First-principles data

When the etch step (*O)SiF3 + H2O(g) → *OH + SiF3(OH)(g) (H2O breaking the last Si-O back bond; once the site has reacted with 1 HF) on a-SiO2 with 4.1 F atoms/nm² (at the Si atom initially coordinated to three F at 1.56, 1.57 and 1.57 Å and one O at 1.61 Å, breaking the 1.61 Å bond, 1.45 nm² supercell) is calculated with transition-state theory on HSE06-D3(BJ)//r²SCAN+rVV10 (remark: r2SCAN+rVV10 missed its lab check on barriers; one patch of a glass that a learned potential made; one site of one small amorphous model; the surface is metastable, as it has a lower form), the log base 10 of the number of barrier crossings per second per open site from the gas at 25 °C and 1 Torr is -8.9, the log base 10 of the number of barrier crossings per second per open site from the gas at 250 °C and 1 Torr is -4.2, the log base 10 of the number of barrier crossings per second per open site from the gas at 600 °C and 1 Torr is -1.6, the base-10 logarithm of the first-order rate constant in s⁻¹ for reaction of the adsorbed reactant at 25 °C is -2.1 and the base-10 logarithm of the first-order rate constant in s⁻¹ for reaction of the adsorbed reactant at 250 °C is 3.9.

As measured, Ni2VAl (Fm-3m) has a = 5.8 Å. We ran r²SCAN on L21 Ni2VAl (remark: the lattice has imaginary phonons at 295 K in one or more functionals) and found that its lattice constant a is 5.748 Å.

We ran r²SCAN on an N vacancy near the interface of a Si3N4 layer on the polar faces of Al0.25Ga0.75N (1.4 Å into the amorphous Si3N4 from interface 2, the N face, (000-1), of Al0.25Ga0.75N against Si3N4, total charge +2, reaction: H in the N vacancy → the vacancy + H on a nearby anion) (remark: one path at one site in one model; not checked against measurements) and found that its forward activation energy is 1.10 eV, its reverse activation energy is 2.46 eV and its energy change of the reaction (products minus reactants) is -1.36 eV.

We ran transition-state theory on rev-vdW-DF2//r²SCAN+rVV10 on the reaction Ru(tmm)(CO)3 → Ru(tmm)(CO)2* + CO (Ru(tmm)(CO)3 = tricarbonyl(trimethylenemethane)ruthenium) at a full inhibitor layer of benzoic acid (bound by PhCOOH + NH2* → C7H5O2* + NH3; 4.3 per nm²), less one molecule per cell, on amorphous Si3N4 surface with 4.3 NH2 nm⁻² and 4.3 NH nm⁻² (surface cell area 1.16 nm², p = 10 Pa) (remark: not checked against measurements; a higher saddle may lie on the way; from a constrained structure, not a true saddle; its edge-sharing tetrahedra may be unusually reactive; one patch of a glass that a learned potential made; the slab has a lower form; with estimated vibrations) and found that its common logarithm of the forward reaction rate coefficient (per second, from the adsorbed state) at 250 °C is -17.4.

We ran r²SCAN on ζ′-Au5Sn (r2SCAN lattice parameters and atomic positions) and found that its ρλ along the a axis at constant λ is 11.1 ×10⁻¹⁶ Ω m², its ρ₀λ product along c (constant mean free path approximation) is 15.2 ×10⁻¹⁶ Ω m² and its resistivity scaling figure of merit ρλ (constant-λ approximation, from orientation-averaged σ) is 12.2 ×10⁻¹⁶ Ω m².

We ran harmonic transition-state theory on r²SCAN+rVV10//rev-vdW-DF2 on *CNC(CH3)(O)NC → *CNC(CH3)NC + *O over Rh(111) (remark: the same calculation in rev-vdW-DF2 missed its lab check on barriers; the slab's lower magnetic state isn't used) and found that its log10 of the rate constant of the forward reaction in s⁻¹ at 200 °C is 11.6, its log10 of the rate constant of the forward reaction in s⁻¹ at 300 °C is 11.9, its log10 of the rate constant of the forward reaction in s⁻¹ at 400 °C is 12.1 and its log10(k_rev/s⁻¹) at 300 °C, per site at unit coverages is -1.5.

We ran RPBE//rev-vdW-DF2 on *CH3CHC → *CH2CHC + *H over Ir(111) and found that its forward barrier E_a,fwd, referenced to the adsorbed reactant is 0.97 eV.

When β-Ga2O3 (C2/m) with Mo on 4.17% of the Ga sites (1.6×10²¹ cm⁻³) (periodic array of neutral dopants, site beside 6 O, at the undoped r2SCAN lattice, no spin-orbit coupling) is calculated with HSE06 on r²SCAN geometries (remark: not checked against measurements; other states lie between the host-like edges), the calculated ΔE_g on doping (host-like band edges) is 0.160 eV and the calculated lowest unoccupied minus highest occupied band energy in the doped supercell over the k-point set is 1.544 eV.

When an In atom (bonded to 6 O; 3.03 Å from the defect) at an O vacancy holding one H (charge -1; as H on metal; the missing O was bonded to 2 In and 1 Ga; nearest metals Ga at 1.5 Å, In at 2.0 Å, In at 2.4 Å, Ga at 3.0 Å and Ga at 3.4 Å) in In-Ga-O in the amorphous phase (In:Ga at. ratio 1:2) is calculated with r²SCAN (remark: such values missed their lab check, which had only other elements; a learned potential made the glass; metals trap two of the electrons, and in HSE06 such forms are almost never as stable as charge +1), the C_Q(¹¹⁵In) is 156 MHz and the η_Q is 0.55.

We ran LAK on r²SCAN geometries on an In atom (bonded to 5 O; 3.23 Å from the defect) at interstitial H (charge +1; as a hydroxyl; nearest metals Ga at 2.3 Å, In at 2.8 Å, In at 2.9 Å, In at 3.2 Å and In at 3.3 Å) in amorphous InGaZnO4 with a low mass density of 5.53 g cm⁻³ (remark: such values missed their lab check, which had only other elements; a learned potential made the glass; the sign means little, as η is near 1) and found that its C_Q(¹¹⁵In) is 165 MHz.

When an N atom (in H8NSi3; bonded to 3 Si) of reacted trisilylamine (split into H8NSi3 (on Ge) and H (on Ge)) on clean Ge(100)-p(2×2) surface with asymmetric dimers (0.78 nm⁻² coverage) is calculated with r²SCAN ΔSCF on r²SCAN+rVV10 geometries (remark: its lab check passed, but had no case like this; other products may be lower), the N 1s XPS binding energy referred to the vacuum level of the surface before adsorption and calibrated to a single measured peak is 403.00 eV.

We ran RPBE//rev-vdW-DF2 on AlH3I(ads) → AlH3(ads) + I(ads) on Al-terminated Al3Ti(110) and found that its forward barrier E_a,fwd, referenced to the adsorbed reactant is 0.25 eV.

We ran r²SCAN on an In atom (bonded to 5 O; 3.39 Å from the defect) at interstitial H (charge +1; as a hydroxyl; nearest metals Zn at 2.4 Å, In at 2.6 Å, Ga at 2.6 Å, In at 2.8 Å and In at 3.1 Å) in amorphous 5:1:3 indium-gallium-zinc oxide (remark: not checked against measurements; a learned potential made the glass; without the cell's charged background, about 0.2 eV higher per unit of positive charge; with the core hole its sign may differ) and found that its In 1s binding energy shift in the initial-state approximation, relative to the In mean in the pristine film is 0.26 eV and its In 1s BE shift (initial state only, same atom, defective minus pristine) is 0.09 eV.

We ran r²SCAN+rVV10 on a vacuum-separated Hf0.5Zr0.5O2 (112) slab containing 4 cation planes and constructed from the tetragonal structure (space group P42/nmc) (indexed with a = 3.6 Å, b = 3.6 Å, c = 5.2 Å, alternating Hf/Zr layers, no adsorbates) (remark: not checked against measurements; the film left that phase as it relaxed, and what it became depends on the search) and found that its ECN of cation layer 1 from each surface, averaged over the two sides is 5.5 and its ECN of cation layer 2 from each surface, averaged over the two sides is 6.4.

We ran scalar-relativistic PBE0 on a single gas-phase pair of neutral Be and Ir atoms (zero of energy at infinitely separated atoms, lowest electronic state obtained) (remark: not checked against measurements) and found that its interaction energy at a separation of 0.45 Å is 670.6 eV, its interaction energy at a separation of 0.5 Å is 488.6 eV and its interaction energy at a separation of 0.6 Å is 273.5 eV.

We ran optB88-vdW//rev-vdW-DF2 on the reaction SiF2CH3* → CH3* + SiF2* on Si-terminated C49-TiSi2(021) (axes a < c < b) (remark: the same calculation in rev-vdW-DF2 missed its lab check) and found that its forward barrier E_a,fwd, referenced to the adsorbed reactant is 1.29 eV.